WTi2Mo2C5 (R3m), -3.6% biaxial strain in the (0001) plane, other dimensions held by MS0 → DOS near EF (about ±0.2 eV) 0.390 states/eV per atom
Cu₂CoAl₂ (I4/mmm) by PBEsol → magnetic moment per atom 0.22 μB/atom
MgSnBi₂ (P4/mmm) by HSE06 → theoretical band gap 0.00 eV
Pd3Co2AgIn2 (R3m) by HSE06 → theoretical band gap 0.00 eV
ReIr₈ (I4/mmm) by HSE12 → mean atomic volume 14.0 Å³ per atom
Co₄Pd (I4/mmm) by PET-OMat-S (machine-learned potential) → wavenumber of the lowest-lying optical phonon at the Brillouin zone centre (negative if imaginary) 107.4 1/cm
Sn₃PbO₈ (Pm) by PBEsol (remark: doubtful: two programs disagree under PBEsol) → median optical transition energy E_med 6.898 eV
MgGa2Se2S2 (C2) by HSE06 → theoretical minimum direct energy gap 2.658 eV
LaIr₂Ga₂ (P4/nmm) by r²SCAN → mean atomic volume 18.9 Å³ per atom
AlBiTe (Pnma) by mBEEF (remark: doubtful: it includes the strain energy of another functional's geometry) → formation energy -0.29 eV/atom
Li₄YSc₃Te₈ (C2/m) by PET-OMat-S (machine-learned potential) → formation energy -1.19 eV/atom
TiNb₂Ru₄Al (R-3m) by MS2 → DOS near EF (about ±0.2 eV) 0.288 states/eV per atom
Ga₅B₃N₇Sb (P3m1) by rVV10 → DOS near EF (about ±0.4 eV) 0.080 states/eV per atom
CoPtNi₂Si₄ (Amm2), Amm2 order with 60% unlike pairs by r²SCAN → mean atomic volume 12.0 Å³ per atom
LaSO (Cmce), -1.2% biaxial strain in the (010) plane by PBEsol → theoretical band gap 1.42 eV [measured: unstrained LaSO (Cmce): band gap = 2.56 eV (powder, diffuse reflectance)]
ε-tricobalt nitride, spins alternating (0001) planes by PBEsol+SOC → magnetic moment per atom 0.00 μB/atom